ordered AlAs0.25Sb0.75 (space group Amm2, #38) / PBEsol / volume 27.5 Å³ per atom
ScZnGa5 (space group P4/mmm, #123) / HISS / volume 17.7 Å³ per atom
In2NP (space group P3m1, #156), -1.5% (0001) biaxial strain / HSE06 / volume 19.8 Å³ per atom
body-centered cubic gold / r²SCAN / volume 17.7 Å³ per atom [lab value: Au (Fm-3m): volume = 16.96 Å³/atom (diffraction)]